Calculated properties

compound; symmetry; case; functional; remark; result; expt.
ordered Ga0.25Al0.75As; Amm2; +3% uniaxial strain along [100], other dimensions held; HSE06@PBE; -; calculated bandgap energy 1.58 eV; unstrained Ga0.25Al0.75As (alloy, F-43m): band gap 2.0 eV (300 K, indirect, Schottky barrier photoresponse)
AlAgLi2; F-43m; -; rev-vdW-DF2; -; "DOS within ~0.2 eV of EF 0.321 states/eV per atom; Fermi-surface average of vF 10.08 10⁵ m/s; Voigt–Reuss–Hill shear modulus 27.67 GPa; Young's modulus (Voigt–Reuss–Hill average) 70.09 GPa; stiffness matrix element C11 65.79 GPa; stiffness matrix element C12 42.22 GPa"; -
Sn5CdSe6; Cmm2; -; LDA; -; volume 25.5 Å³ per atom; -
MoSnS4; P-6m2; -; r2SCAN+rVV10; -; volume 20.2 Å³ per atom; -
Al4FeHgSe8; F-43m; -; MACE-MPA-0 (machine-learned potential); -; volume 22.6 Å³ per atom; -
rhombohedral antimony triselenide; -; -; TASK; -; calculated minimum direct band gap 0.301 eV; Sb2Se3 (phase not stated): smallest direct gap 1.17 eV (polycrystal, stoichiometric)
Zn4S2SeTe; P3m1; -; Stillinger-Weber (force field); -; volume 22.9 Å³ per atom; -
NiCoW2; Pmmm; +0.75% biaxial strain in the (001) plane; PBE; -; "cell parameter a 2.690 Å; unit-cell edge length b 3.761 Å; c-axis length 5.305 Å; crystal density 15.02 g/cc; nearest-neighbor distance averaged over all atoms 2.640 Å; shortest bond length from Co to its first coordination sphere 2.652 Å"; -
MnFe2Co2Ni7; P-4m2; -; MEAM (force field); -; "Voigt–Reuss–Hill shear modulus 85.45 GPa; Young's modulus (Voigt–Reuss–Hill average) 222.7 GPa; stiffness matrix element C11 271.1 GPa; stiffness matrix element C12 147.2 GPa; stiffness matrix element C13 145.7 GPa; stiffness matrix element C33 273.7 GPa"; -
Ru4Pt2NiAl7; P4mm; -; r2SCAN; -; "cell parameter a 3.020 Å; c-axis length 20.46 Å; crystal density 9.273 g/cc; nearest-neighbor distance averaged over all atoms 2.552 Å; shortest bond length from Ru to its first coordination sphere 2.524 Å; largest Ru–ligand distance in the first coordination shell 3.020 Å"; -
Lu2TaNbO8; P2; +1.2% biaxial strain in the (010) plane; PBE; doubtful; average electron effective mass 3.77 m_0; -
lutetia; R3m; -; optB88-vdW; -; volume 14.3 Å³ per atom; Lu2O3 (I213): volume 13.94 Å³/atom (diffraction)
Sr3V2O8; R-3m; +2.4% uniaxial strain along [0001]; MACE-MPA-0 (machine-learned potential); -; "strain energy per atom 3.492 meV atom⁻¹; axial stress under uniaxial loading (tensile positive) 3.119 GPa"; -
Mg3CTe; Pm-3m; -; PBEsol; without LO-TO splitting; maximum zone-center phonon frequency (no LO-TO splitting) 518 1/cm; -
wurtzite indium antimonide; -; +2.4% uniaxial strain along [1-100]; PET-OMat-S (machine-learned potential); -; lowest ω_opt(Γ) (< 0 if imaginary) 31.85 1/cm; -
Sn2HfBa3O9; Cmmm; -; PBEsol+U; -; average electron effective mass 0.28 m_0; -